Simulation summary

Task: estimate the PET-OMAD-S (machine-learned potential) result for cubic K2HfNbO6 in Fm-3m.
Answer: longitudinal speed of sound in a polycrystal 7.092 km/s, transverse speed of sound in a polycrystal 4.006 km/s and elastic Debye temperature 559.0 K

Q: What does PBEsol give for tetragonal RbCrSe2 in I-4m2?
A: The longitudinal speed of sound in a polycrystal is 3.341 km/s, the transverse speed of sound in a polycrystal is 1.795 km/s and the elastic Debye temperature is 198.9 K.

Q: What does PET-MAD-S 1.6 (machine-learned potential) give for YGaF6 in Fm-3m?
A: The longitudinal speed of sound in a polycrystal is 6.566 km/s, the transverse speed of sound in a polycrystal is 3.390 km/s and the elastic Debye temperature is 441.8 K.

Q: What does PET-OMAD-S (machine-learned potential) give for rhombohedral FeSi in R-3m?
A: The longitudinal speed of sound in a polycrystal is 7.719 km/s, the transverse speed of sound in a polycrystal is 4.281 km/s and the elastic Debye temperature is 654.6 K.
As measured, FeSi (P213) has a Debye temperature of 690 K (from elastic constants, ultrasonic elastic constants).